| formula | symmetry | case | functional | remark | result | experiment |
|---|---|---|---|---|---|---|
| triclinic Bi$_{12}$FeTa$_3$O$_{28}$ | P1, no. 1 | - | r²SCAN | the magnetic order is undecided | net spin moment 0.1 μB/atom | - |
| monoclinic Ba$_2$Sn$_3$O$_8$ | C2/m, no. 12 | - | HSE06 with spin-orbit coupling where it matters, at 300 K | - | HSE06 electron DOS mass 0.38 mₑ | - |
| Ta48Ge16N | P1 | no spin | r²SCAN | - | E$_{form}$ -0.3 eV per atom | - |
| tetragonal ordered MgTe$_{0.8}$Se$_{0.2}$ | I-4, no. 82 | - | r2SCAN+rVV10 | - | net spin moment 0.0 μB/atom | - |
| OsTe2 | Pnnm | (010) surface | r²SCAN | - | surface energy per unit area 1.1 J/m^2 | - |
| orthorhombic GdMoB$_4$ | Pbam, no. 55 | - | r²SCAN | - | bulk modulus 217 GPa | - |
| rhombohedral YZrN$_2$ | R-3m, no. 166 | - | r²SCAN | - | maximum phonon frequency ω$_{max}$ at the Gamma point (no NAC) 544 cm⁻¹ | - |
| tetragonal NaIn$_5$Te$_8$ | P-42m, no. 111 | - | r2SCAN+rVV10 | - | net spin moment 0.0 μB/atom | - |
| cubic CoAl$_{31}$ | Pm-3m, no. 221 | - | r²SCAN | - | crystal density 2.96 g/cm^3; energy above the lowest-energy combination of other phases 34 meV atom⁻¹; total DOS at the Fermi energy 0.34 per eV per atom | - |
| trigonal KZnGaF$_6$ | P312, no. 149 | - | r²SCAN | - | modulus of elasticity in shear 18 GPa; modulus of elasticity 47 GPa | - |
| HfMoTc2 | Fm-3m | - | r²SCAN | - | modulus of elasticity in shear 116 GPa; modulus of elasticity 300 GPa | - |
| orthorhombic Na$_5$YO$_4$ | Pbca, no. 61 | - | r2SCAN+rVV10 | - | calculated band gap 2.9 eV | - |
| hexagonal ordered Hf$_{0.25}$Ti$_{0.75}$ | P6/mmm, no. 191 | - | r2SCAN+rVV10 | - | volume 18 Å³/atom | - |
| cubic ordered In$_{0.125}$Ga$_{0.875}$Sb | F-43m, no. 216 | $\mathrm{S_{i}}$ | r2SCAN+rVV10 | - | relaxation volume of one S interstitial 24.0 Å³; change in the cell's net magnetic moment due to a single sulfur interstitial 0.00 Bohr magnetons | - |
| trigonal CaYIO$_6$ | P-31c, no. 163 | - | r²SCAN | - | calculated E$_g$^dir 3.52 eV | - |
| CsCl-type MgPd(110) slab | Pm-3m, no. 221 | slab: large | the study of adsorption in BEEF-vdW (on RPBE's structures) | - | standard deviation of the carbon adsorption energy over the BEEF-vdW ensemble 0.39 eV; standard deviation of the oxygen adsorption energy over the BEEF-vdW ensemble 0.35 eV; spread of the difference between the C* and O* binding energies across the BEEF-vdW ensemble 0.60 eV | - |
| orthorhombic Ti$_2$SnO$_6$(100) slab | Pnnm, no. 58 | - | r²SCAN | - | ionization potential 8.0 eV | - |
| Rb2Pb2Se3 | C2/c | - | r²SCAN | - | modulus of elasticity in shear 8 GPa; modulus of elasticity 21 GPa | - |
| Mg3InN | Pm-3m | (100) surface | the study of adsorption in BEEF-vdW (on RPBE's structures) | - | standard deviation of the chlorine adsorption energy over the BEEF-vdW ensemble 0.29 eV | - |
| Cs2Bi2O5 | Imma | (100) surface | r²SCAN | - | E$_{vac}$ − E$_F$ 4.9 eV | - |
| Ta3Al2N | P4132 | (110) surface | r²SCAN | - | surface energy per unit area 2.3 J/m^2 | - |
| orthorhombic MgPt$_5$ | Cmmm, no. 65 | $\mathrm{N_{i}}$ | r²SCAN | - | binding energy for single-N insertion -2.30 eV; relaxation volume of one N interstitial 12.6 Å³; change in the cell's net magnetic moment due to a single nitrogen interstitial 0.00 Bohr magnetons | - |
| InMo$_6$Se$_8$ Chevrel phase | - | - | r²SCAN | - | bulk modulus 37 GPa | - |
| rhombohedral HoInTe$_2$ | R-3m, no. 166 | - | HSE | 4f levels left out | calculated band gap 0.2 eV | - |
| triclinic Hf$_{27}$Zr$_{26}$TaN$_{54}$ | P-1, no. 2 | - | r²SCAN | - | net spin moment 0.0 μB/atom | - |
| ZnAlON | Pna21 | - | r²SCAN | - | bulk modulus 166 GPa | - |
| Ti3O4F | C2/m | - | r²SCAN | - | bulk modulus 153 GPa | - |
| triclinic Y$_7$Al$_{24}$VO$_{48}$ | P1, no. 1 | - | HSE | - | calculated band gap 3.5 eV | - |
| Sc5SiTe5 | C2/m | - | r2SCAN+rVV10 | - | volume 26 Å³/atom | - |
| orthorhombic SrCaSn | Pnma, no. 62 | - | optB86b-vdW | - | volume 34 Å³/atom | volume = 35.12 Å³/atom (diffraction) |
| NiIr2 | Immm | (110) surface | RPBE | - | adsorption energy of atomic hydrogen at the GGA-RPBE level -0.37 eV; RPBE E$_{ad}$(CH$_3$) 0.67 eV; RPBE adsorption energy difference ΔE_H − ΔE_CH$_3$ -1.04 eV | - |
| NiGe64 | R-3m | interstitial B | r²SCAN | - | relaxation volume of one B interstitial 18.3 Å³; change in the cell's net magnetic moment due to a single boron interstitial 0.89 Bohr magnetons | - |